cubic BaF2 by AFQMC on cohesion (with the RPA's size correction) -> auxiliary-field QMC cohesive energy E_coh 5.36 eV per atom, fraction of the cohesive energy due to electron correlation 25 %; vs experiment: cohesive energy = 5.31 eV per atom (heats of formation)
orthorhombic NbCrSn4 (F222) by PBEsol -> maximum atomic magnetic moment μ_max 1.41 μB, saturation magnetisation μ_0M_s 0.00 T, Fermi-level spin polarization magnitude 0.00 %, lowest energy among non-FM spin configurations, referenced to FM -20 meV per magnetic atom
tetragonal Fe2SiO4 (I-42d) by r2SCAN -> modulus of rigidity 20 GPa, Young's modulus E 58 GPa; vs experiment: Fe2SiO4 (Pnma): Young's modulus = 141 GPa (296 K, from the bulk modulus and Poisson's ratio measured by Chung); Fe2SiO4 (fayalite, Pnma): shear modulus = 50 GPa
monoclinic InAlNbSe5 (C2) by r²SCAN+rVV10 -> volume per atom 26.3 Å³ per atom